{"formula": "MgCr₂O₄", "sg": "I4₁/amd", "case": "neutral point defect V_O, 28-atom cell", "xc": "GGA-PBE", "calculated maximum bandgap in the neighbourhood of the Fermi energy [eV]": 1.219, "calculated highest occupied to lowest unoccupied eigenvalue gap [eV]": 1.219, "expt.": "MgCr2O4 (Fd-3m): band gap 3.47 eV (nanostructure, UV-vis absorbance)"}
{"formula": "NbP", "sg": "P6̄m2", "case": "(112̄0) slab, 11.5 Å film", "xc": "GGA-PBEsol", "avg. NN distance rNN [Å]": 2.488, "slab thickness between the outermost nuclei [Å]": 9.838, "minimum interatomic distance [Å]": 2.434}
{"formula": "cubic perovskite CsCaF₃", "case": "point defect Sr_Ca, 1 in 7", "xc": "GGA-PBEsol", "cell length a [Å]": 4.531, "mean distance between the dopant and its 6 nearest neighbours [Å]": 2.364, "ΔV/V (per-atom volumes) [%]": 2.284}
{"formula": "InGa₂Al₃N₆", "sg": "Cm", "xc": "GGA-PBE", "cell length a [Å]": 16.83, "unit-cell parameter b [Å]": 3.222, "lattice constant c [Å]": 5.238}
{"formula": "Sn", "sg": "Fm3̄m", "case": "(111) slab, 8.4 Å film", "xc": "r²SCAN", "γ_surf [J/m2]": 0.27, "expt.": "Sn (phase not stated): mean surface energy 0.68 J/m² (at melting point)"}
{"formula": "beta-Sn₃N₄", "xc": "GGA-PBEsol", "atomic volume [Å3/atom]": 16.6}
{"formula": "SrPtAs", "sg": "P6₃/mmc", "case": "(112̄0) slab, 8.6 Å film", "xc": "GGA-PBE", "avg. NN distance rNN [Å]": 2.667, "slab thickness between the outermost nuclei [Å]": 6.835, "minimum interatomic distance [Å]": 2.408}
{"formula": "Co", "case": "thin film exposing the (0001) face, about 14 Å thick, with Fe for the outermost Co", "xc": "vdW-DF-C09", "magnetization M [μ_B/atom]": 1.85}